When MnNi₂SeO₆ [#146] is calculated with PBE+U, the E_f is -1.33 eV per atom.
We ran PET-MAD-S 1.6 (machine-learned potential) on ordered Sn₀.₃Ge₀.₇ [#8] and found that its E_f is 0.06 eV per atom.
We ran MACE-MPA-0+D3(BJ) (machine-learned potential) on ZnSn₃O₄ [#99] and found that its E_f is -1.38 eV per atom.
We ran WC on WMoO6 [P4/mmm] (remark: doubtful: it includes the strain energy of another functional's geometry) and found that its E_f is -2.02 eV per atom.
We ran SCAN on BiI [Fm-3m] (remark: doubtful: it includes the strain energy of another functional's geometry) and found that its E_f is 0.23 eV per atom. In the lab, BiI (C2/m) shows a formation enthalpy of -13.33 kcal/mol (298 K).
We ran PBE on chalcopyrite CuAlTe₂ and found that its E_f is -0.35 eV per atom.
We ran MACE-MPA-0 (machine-learned potential) on ordered Sn₀.₅Si₀.₂₅Ge₀.₂₅O₂ [#59] and found that its E_f is -1.97 eV per atom.
When ordered Sc₀.₅In₀.₅N [#33] is calculated with r2SCAN, the E_f is -1.02 eV per atom.
When InGa₂Sb₃ [#146] is calculated with revTPSS (remark: doubtful: it includes the strain energy of another functional's geometry), the E_f is -0.05 eV per atom.
We ran LAK on HfZrSnSe₆ [#156] (remark: doubtful: it includes the strain energy of another functional's geometry) and found that its E_f is -1.09 eV per atom.
We ran PET-MAD-S 1.6 (machine-learned potential) on cubic PdS₂ and found that its E_f is -0.29 eV per atom. In experiments on PdS2 (Pbca), the formation enthalpy is -81 kJ/mol (298 K, thermochemical tables).
We ran PBE on Lu₄OsFe₆Ge₆ [#229] and found that its E_f is -0.43 eV per atom.
When Hg₂AsCl [#156] is calculated with PET-MAD-S 1.6 (machine-learned potential), the E_f is -0.23 eV per atom.
When L10 NiFe [#123] (Cmmm starting structure) is calculated with PBEsol (remark: doubtful: it includes the strain energy of another functional's geometry), the E_f is -0.05 eV per atom.
We ran PBE on a two-dimensional (2D) nanosheet of ReSSe and found that its E_f is -0.14 eV per atom.
We ran PET-MAD-S 1.6 (machine-learned potential) on Pb4C3Ge [Amm2] and found that its E_f is 1.25 eV per atom.